Simulation summary

Ta2O5 (space group Pmmn), +1.5% uniaxial strain along [010]; MN15; calculated bandgap 5.54 eV; vs measured: unstrained Ta2O5 (Amm2): band gap 4.0 eV (powder, diffuse reflectance)
Al3Ga2NPAs3 (space group Cm); r2SCAN0+SOC; excess enthalpy over a mechanical mixture of Cm Ga5NPAs3 and Cm Al5NPAs3 44.91 meV per atom
TaNbGe (space group I4mm); r2SCAN; atomic volume 17.0 Å3/atom
ZnGaPO (space group Pca21); r2SCAN0; calculated bandgap 2.95 eV
Mg4InGaP2N8 (space group Pm); DD-RSH-CAM; calculated bandgap 4.44 eV
InGaAl2Sb4 (space group Amm2); TASK; calculated minimum direct band gap 0.877 eV
CaAgO2 (space group P4/mmm), on the lattice of SrAgO2; LDA; density of states within about 0.2 eV of the Fermi energy 0.153 states/eV per atom; Fermi-surface average of vF 8.273 10⁵ m/s
YZrPd2Sb2 (space group P-3m1); r2SCAN; formation energy -0.93 eV per atom
Pb2Ge2PAs3 (space group C2), in the unit cell of Cd2Ge2PAs3; PBEsol; min. optical phonon freq. at Γ (imag. as negative) 27.98 1/cm
RhPTe (space group P213); PBEsol (remark: doubtful); εs 28.9
CaPtP (space group I41md); HSE06; formation energy -1.23 eV per atom
LaSc2Al3N6 (space group P3m1); PET-OMAD-S (machine-learned potential); Hill shear modulus 112.0 GPa; Hill Young's modulus EH 282.7 GPa; elastic constant C11 344.5 GPa; elastic constant C12 131.2 GPa; elastic constant C13 92.31 GPa; elastic constant C33 467.2 GPa
TiNbMoZn (space group P4mm); PET-OMat-S (machine-learned potential); atomic volume 16.3 Å3/atom
BiSb3Se2Te4 (space group R3m); r2SCAN+rVV10+SOC (remark: doubtful: it includes the strain energy of another functional's geometry); formation energy -0.20 eV per atom
CsCl-type barium telluride, external pressure of 1.5 GPa; PBEsol; atomic volume 34.7 Å3/atom; vs measured: BaTe (Fm-3m) at ambient pressure: volume 42.62 Å³/atom (diffraction)
Mg2LaZn3 (space group P6/mmm); PET-OMat-S (machine-learned potential); bulk modulus K 53 GPa
zinc germanium nitride (ZnGeN2) (space group R-3m); PBEsol; elastic constant C13 94.37 GPa; elastic constant C33 421.1 GPa; elastic constant C44 53.49 GPa; isotropic Poisson ratio (VRH) 0.298; polycrystalline longitudinal sound velocity 6.938 km s⁻¹; transverse elastic wave velocity in the polycrystal 3.721 km s⁻¹
PdCuGa2 (space group Fm-3m); PBEsol; formation energy -0.31 eV per atom
TaNbAu3 (space group Cmcm); HSE06; formation energy -0.08 eV per atom
MoCu2 (space group Fd-3m); r2SCAN; atomic volume 12.6 Å3/atom
AgGa2Si5 (space group C2/m); PBEsol; ρ 5.048 g cm⁻³; mean nearest-neighbor separation 2.606 Å; a-axis lattice constant 7.374 Å; b lattice parameter 7.370 Å; c 5.778 Å; interaxial angle β in the conventional cell 125.7 °
CdZnSSe (space group P63mc); AK13; calculated bandgap 2.67 eV; vs measured: Cd0.5Zn0.5S0.5Se0.5 (wurtzite, P63mc): band gap 2.43 eV (film, 300 K, optical transmission)
Si3C2 (space group Cm), -0.8% isotropic strain within the (001) plane; PET-OMAD-S (machine-learned potential); atomic volume 11.7 Å3/atom
Ga2Al2Te5Se (space group P1); PET-MAD-S 1.6+D3(BJ) (machine-learned potential); bulk modulus K 29 GPa